Computed values

According to r2SCAN, V_Te (q = 0) in tetragonal Mg₂Cd₂Te₃Se (P4̄m2) (Te-rich conditions) has an E_f of 2.79 eV. At the r2SCAN level, tetragonal La₂RhAl₄Ge₂ (I4/mmm) shows a formation energy from the elements of -0.82 eV per atom. According to r2SCAN+rVV10, tetragonal Sr₂Zn₃As₂O₂ (I4/mmm) has an average volume per atom of 17.3 Å3/atom. At the HSEsol level, triclinic Y₃Ru(PO₄)₄ (P1) shows an average volume per atom of 10.9 Å3/atom. According to r2SCAN, cubic Mn₂FeGe (F4̄3m) has a magnetic moment of 0.00 μB per atom. Experimentally, LiCoPO4 (olivine, orthorhombic, Pnma) has an ordered moment of 3.54 μB (single crystal, for Co, 2 K, single-crystal neutron diffraction) and a saturation moment per atom of 0.5143 μB (along b, pulsed-field magnetization). According to r2SCAN+U, LiCoPO4 (Cc) has a largest atomic magnetic moment of 2.54 μ_B, a saturation magnetization of 0.00 T and a ferromagnetic stabilization energy relative to the lowest competing magnetic order of -1 meV per magnetic atom. At the HSE06 level, trigonal MgZnTeS (P3m1) shows a calculated bandgap of 2.46 eV. At the RPBE level, the (101) surface of Cu2Ga2TeS3 (C2) shows a RPBE-calculated carbon adsorption energy ΔE_C* of 4.13 eV. At the r2SCAN level, orthorhombic Na₃AgSe₂ (Ibam) shows a r2SCAN high-frequency relative permittivity of 4.59. According to r2SCAN, the (112) surface of orthorhombic BaNb₂O₆ (C222₁) has a surface energy σ of 1.00 J/m². At the r2SCAN level, a dilute Ag solute in tetragonal Ti₂CN (P4/mmm) shows a solution enthalpy ΔH_sol of silver of 4.96 eV, an Ag solution enthalpy at saturation of 4.96 eV and an Ag solute misfit volume ΔV of 6.4 Å3. In experiments on RbAlSi3O8 (Rb-feldspar, C2/m), the density is 2.93 g/cm³. According to r2SCAN+rVV10, triclinic RbAlSi₃O₈ (P1̄) has a density of 2.92 g cm⁻³, an E_hull (compound itself excluded from the hull) of -11 meV per atom and an E_coh per atom of 6.30 eV per atom. According to r2SCAN for the defects, against the other code's G0W0 band edges, tetragonal Ba₃SrTi₄O₁₂ (I4mm) has a p-type pinning energy E_pin(p) − E_VBM(G₀W₀) of 1.01 eV and an n-type Fermi-level limit below the G₀W₀ conduction band edge of -0.83 eV. According to HSE06, rhombohedral MgSnO₃ (R3c) (remark: or more) has a smallest HSE06 direct gap between the first and second conduction bands near the band edge of 3 eV. According to r2SCAN, Bᵢ in tetragonal Pd₆SnSb (P4/mmm) has a binding energy for single-B insertion of -0.39 eV, a ΔV_rel(B_i) of 19.4 Å3 and a change in total magnetization of the cell upon insertion of one B atom of 0.00 μ_B. According to r2SCAN, TiGeSe (P4/nmm) has an average volume per atom of 17.1 Å3/atom. At the r2SCAN+rVV10 level, the (010) surface of orthorhombic PbGeSe₂ (Pmc2₁) shows a surface energy σ of 0.45 J/m². According to r2SCAN+U, the (1̄11) surface of triclinic Mn₁₆SnSi₁₅O₄₈ (P1) has a surface energy σ of 0.86 J/m². According to r2SCAN, the (130) surface of tetragonal Ba₄LaO₄N (I4) has a surface energy σ of 0.43 J/m². At the r2SCAN+rVV10 level, chalcopyrite LiGaTe₂ shows a modulus of rigidity of 14 GPa and a tensile modulus of 37 GPa. According to HSE06, monoclinic Zn₃(AsO₄)₂ (P2₁/c) has a calculated direct band gap of 4.54 eV. At the r2SCANh level, Ag4Ga3Cr(SO4)8 (C2/m) shows a formation energy from the elements of -1.49 eV per atom. According to r2SCAN+rVV10, monoclinic AgCd₂GaTe₂S₂ (Cm) has a formation energy from the elements of -0.43 eV per atom. According to r2SCAN+rVV10, Ga8SbAs7 (F-43m) has a magnetic moment of 0.00 μB per atom. At the r2SCAN level, V_Cu (q = 0) in orthorhombic Cu₄Te₅Se (Pmmn) shows a change in total cell magnetization due to one vacancy of 0.00 μ_B. At the band alignment (HSE06, as a correction to r2SCAN) level, the (100) surface of orthorhombic Ti₃SnO₈ (Cmmm) (against: GaAs) (remark: about 0.5 eV less on a face of like energy) shows a conduction-band discontinuity ΔEC with respect to GaAs (HSE06 hybrid functional) of -0.77 eV and a HSE06 limiting barrier height from GaAs at the most stable surface of -0.77 eV. According to r2SCANh, Y16Zn7SnS32 (P-43m) has a density of 3.74 g cm⁻³ and an E_hull (compound itself excluded from the hull) of 62 meV per atom. According to r2SCAN, the (001) surface of monoclinic BaSe₂S (P2₁) has a surface energy σ of 0.40 J/m². At the r2SCAN level, AgHg2InS4 (I-42m) shows a formation energy from the elements of -0.39 eV per atom. At the r2SCAN level, the (210) surface of cubic ZrRh₃B (Pm3̄m) shows a workfunction of 4.03 eV. According to r2SCAN, the (102) surface of tetragonal Co₂Al (P4/mmm) has a surface energy σ of 2.43 J/m². At the r2SCAN level, Cu2InGaS4 (I-42m) shows a density of 4.61 g cm⁻³, an E_hull (compound itself excluded from the hull) of 3 meV per atom and an E_coh per atom of 3.77 eV per atom.